Simulation summary

We ran PBEsol on Sr2IrO4 in #139 and found that its D_calc is 7.542 g/cc, its average distance from each atom to its closest neighbor is 2.102 Å, its a-axis lattice constant is 3.893 Å, its lattice parameter c is 12.54 Å and its mean bond length between the Ir site and its 6 nearest neighbours is 1.979 Å. In the lab, it shows a = 3.89, c = 12.92 Å (K2MgF4 type). We ran PET-OMAD-S+D3(BJ) (machine-learned potential) on Sc3Ga2N5 in C2/m (-1.5% biaxial strain in the (100) plane) and found that its energy difference ΔE with respect to the unstrained lattice is 6.482 meV/atom and its average in-plane stress (tensile positive) is -6.879 GPa. We ran PBE on Fe2CoPt5Ni2 in #99 (-1% biaxial strain in the (100) plane) and found that its magnetic moment is 1.1 μ_B/atom. We ran PET-OMat-S (machine-learned potential) on CoCu4 in P-1 and found that its formation energy from the elements is 0.1 eV atom⁻¹. We ran PBE on Li8HfO6 in #148 and found that its a-axis lattice constant is 5.492 Å, its lattice parameter c is 15.48 Å, its D_calc is 4.065 g/cc, its average distance from each atom to its closest neighbor is 1.942 Å, its shortest Li–neighbor distance in the first coordination shell is 1.895 Å and its longest Li–neighbour distance in the first coordination sphere is 2.139 Å. We ran PW91 on rock-salt PbTe in #225 and found that its formation energy from the elements is -0.4 eV atom⁻¹. Experimentally, it has a formation enthalpy of -70.3 kJ/mol, or -0.364 eV/atom. We ran HSE06 on AlNO4 in P3221 and found that its calculated band gap Eg is 7.4 eV. We ran PBEsol on Al4As3Sb in Cm (+4.5% biaxial strain in the (010) plane) and found that its a-axis lattice constant is 14.22 Å, its b lattice parameter is 4.009 Å, its lattice parameter c is 7.427 Å, its D_calc is 3.621 g/cc, its average distance from each atom to its closest neighbor is 2.529 Å and its shortest As–neighbor distance in the first coordination shell is 2.497 Å. We ran PBEsol on LiNbNCl in #187 (at 3 GPa) and found that its density of states within about 0.2 eV of the Fermi energy is 0.516 states/eV per atom. When Hf6TaC7 in C2/m is calculated with PBE, the density of states within about 0.4 eV of the Fermi energy is 0.176 states/eV per atom. When Ga2AlSbAs2 in #156 is calculated with PET-OMat-S+D3(BJ) (machine-learned potential), the minimum optical phonon frequency ω_min at the Γ point (imaginary modes negative) is 46.48 cm-1. We ran PBE on Ti2NbVSi4 in Pmmm (-3% biaxial strain in the (001) plane) and found that its a-axis lattice constant is 3.408 Å, its b lattice parameter is 4.266 Å, its lattice parameter c is 7.789 Å, its D_calc is 5.160 g/cc, its average distance from each atom to its closest neighbor is 2.566 Å and its shortest Si–neighbor distance in the first coordination shell is 2.530 Å. We ran HSE06 on Ga5P3As2 in #119 and found that its calculated band gap Eg is 1.9 eV. In experiments on GaAs0.4P0.6 (alloy, F-43m), the band gap is 2.1 eV (300 K). When Ta3S4 in #12 (+1% uniaxial strain along [100]) is calculated with PET-OMat-S (machine-learned potential), the mean atomic volume is 18 Å3/atom. When Pd2Si in #189 is calculated with WC, the density of states within about 0.2 eV of the Fermi energy is 0.207 states/eV per atom. We ran r2SCAN on Sr2PbTi3O9 in #123 (at 4 GPa) and found that its ΔV/V is -2.004 %.